DFT results

[GGA-PBEsol] Ni in Fm-3m: elastic constant C12 = 185.2 GPa, elastic constant C44 = 150.9 GPa, largest spin moment on one atom = 0.653 μB, Poisson's ratio (Hill average) = 0.295, longitudinal speed of sound in a polycrystal = 6.320 km/s, transverse speed of sound in a polycrystal = 3.405 km/s [measured: C12 154.9 GPa (fcc, 298 K), C44 131.7 GPa (0 K), ordered moment 0.6 μB (fcc, for Ni, 0 K, neutron diffraction), Poisson's ratio 0.312 (293 K, unmagnetised, soft), longitudinal speed of sound 5850 m/s, transverse speed of sound 3000 m/s, or 3 km/s (298 K)]